| Crystal | Symmetry | Case | Functional | Remark | Result | measured |
|---|---|---|---|---|---|---|
| Ga8Ag16B8OS31 | P1, #1 | (011) surface plane | DFT-r2SCAN | - | specific surface energy 0.34 J/m^2 | - |
| hübnerite (WMnO4) | - | - | r2SCAN+U | - | modulus of rigidity 55 GPa; E 145 GPa | - |
| potassium niobium oxide K4Nb2O7 | C2/m, #12 | - | DFT-r2SCAN | - | crystal density 2.98 g/cm3; ΔE vs. competing phases 53 meV atom⁻¹; crystal binding energy relative to isolated atoms 5.27 eV/atom | - |
| wurtzite-stannite CdCu2GeS4 | - | - | DFT-r2SCAN | - | DOS effective mass of electrons m_de 0.16 m₀; hole density-of-states effective mass 1.23 m₀; minimum energy separation to the next conduction band for states near the CBM 0.61 eV; electron effective mass in the lightest direction 0.16 m₀; m*_e along the heaviest axis 0.18 m₀; energy separation between the CBM and the opposite-spin conduction band edge 0.00 eV | - |
| C4N5S3 | P21/c | interstitial H | r2SCAN+rVV10, against HSE06's band edges | - | energy separation between the deepest defect level and the nearest band edge 0.13 eV; donor ionization energy 0.13 eV; formation energy of interstitial H⁺ with the Fermi level at the valence band maximum -0.06 eV | - |
| In2SiSe | I-42d, #122 | - | DFT-r2SCAN | - | calculated minimum direct band gap 0.75 eV | - |
| lithium indium aluminum telluride Li2InAlTe4 | I-4, #82 | start: r²SCAN | G₀W₀@r2SCAN | - | lowest direct r2SCAN+G0W0 bandgap 3.36 eV; lowest direct bandgap relative to the fundamental bandgap (one-shot GW from r2SCAN) 0.30 eV | - |
| strontium gallium oxide Sr3Ga2O6 | R3, #146 | - | HSEsol | - | net magnetic moment μ 0.00 μ_B/atom | - |
| YB2C2 | P4/mbm | - | DFT-PBEsol | - | modulus of rigidity 132 GPa; E 321 GPa | shear modulus 87 GPa (polycrystal), Young's modulus 207 GPa (polycrystal) |
| zirconium palladium germanide ZrPdGe | Pnma, #62 | - | DFT-r2SCAN | - | bulk elastic modulus 161 GPa | - |
| K2MgGeTe4 | I-42m | (110) surface | DFT-r2SCAN | on (110), C next to Ge, H to Te | final-state energy for CH4 dissociation onto adjacent sites (r2SCAN) 1.31 eV | - |
| magnesium mercury cadmium sulfide Mg2HgCdS4 | I-42m, #121 | - | DFT-r2SCAN | - | crystal density 4.22 g/cm3; ΔE vs. competing phases 27 meV atom⁻¹; crystal binding energy relative to isolated atoms 3.17 eV/atom | - |
| intermetallic SmNiGa2 | Cmmm, #65 | - | DFT-r2SCAN | 4f moments left out | net magnetic moment μ 0.00 μ_B/atom | - |
| barium lead chloride BaPb2Cl6 | P-31m, #162 | (10-11) surface plane | band alignment in G0W0 (on r2SCAN's bands) | - | G₀W₀ ionization energy (IE) of the lowest-energy facet 8.26 eV; EA (G0W0, most stable surface) 2.44 eV | - |
| Mg2Ge3O8 | P4332 | - | DFT-r2SCAN | - | crystal density 4.67 g/cm3; ΔE vs. competing phases 47 meV atom⁻¹; crystal binding energy relative to isolated atoms 5.09 eV/atom | - |
| 6H-Ta2Ba4O9 | P63/m, #176 | Li_i | DFT-r2SCAN | - | interstitial lithium binding energy -1.15 eV; insertion voltage for a single Li atom -1.15 V | - |
| zirconium vanadium carbide Zr2V2C3 | C2/m, #12 | (001) surface plane | DFT-r2SCAN | - | specific surface energy 2.38 J/m^2 | - |
| strontium silver tin sulfide SrAg2SnS4 | I222, #23 | - | DFT-r2SCAN | - | formation energy from the elements -0.87 eV/atom | - |
| strontium copper silicide SrCu3Si2 | P6/mmm, #191 | - | DFT-r2SCAN | - | bulk elastic modulus 94 GPa | - |
| cobalt nickel silicide CoNi3Si4 | Pm, #6 | single antimony impurity atom | DFT-r2SCAN | - | ΔH_sol(Sb) 1.27 eV; E_sol(Sb) at the solubility limit 1.27 eV; lattice volume change per dissolved antimony atom 9.7 Å3; heat of solution at saturation minus that from the element 0.00 eV | - |
| cesium strontium phosphide CsSrP | P4/nmm, #129 | - | DFT-r2SCAN | - | crystal density 3.57 g/cm3; ΔE vs. competing phases -63 meV atom⁻¹; crystal binding energy relative to isolated atoms 2.87 eV/atom | - |
| ScNbRu2 | Fm-3m | (221) surface | r2SCAN+rVV10 | - | specific surface energy 2.97 J/m^2 | - |
| potassium hafnium fluoride K2HfF6 | C2/c, #15 | - | DFT-r2SCAN | - | depth of the hole polaron level 4.44 eV; STH binding energy 1.832 eV | - |
| barium iron uranium oxide Ba2FeUO6 | Fm-3m, #225 | - | r2SCAN+U | - | bulk elastic modulus 146 GPa | - |